DFT results

Within PET-OMAD-S (machine-learned potential), L12 Ag3In (at p = 2.5 GPa) is found to have a bulk modulus B_0 of 103 GPa.

When NbP (I41md) at ambient pressure is measured, the bulk modulus is 207 GPa (synchrotron XRD in a diamond anvil cell). Within PBEsol, NbP (I41md, tetragonal) (at p = 3 GPa) is found to have a bulk modulus B_0 of 216 GPa.

AgCu2Ni (P4/mmm, tetragonal) was studied in PBEsol, where its bulk modulus B_0 equals 166 GPa.

Within PBEsol, Mo3Ta (P4/mmm, tetragonal) is found to have a bulk modulus B_0 of 264 GPa.

Al2MgSe4 spinel was studied in PBEsol, where its bulk modulus B_0 equals 68 GPa.

In experiments on O4SiZr (zircon, I41/amd), the bulk modulus is 224.9 GPa (single crystal, 300 K, single-crystal X-ray diffraction in diamond-anvil cell). reidite (O4SiZr) was studied in PBEsol, where its bulk modulus B_0 equals 244 GPa.

Experimentally, AlSb (F-43m) has a bulk modulus of 57 GPa (zincblende, EDXD). Within PBE, B3 AlSb is found to have a bulk modulus B_0 of 49 GPa.

AlRu2Ta (P4/mmm, tetragonal) was studied in MACE-MPA-0 (machine-learned potential), where its bulk modulus B_0 equals 268 GPa.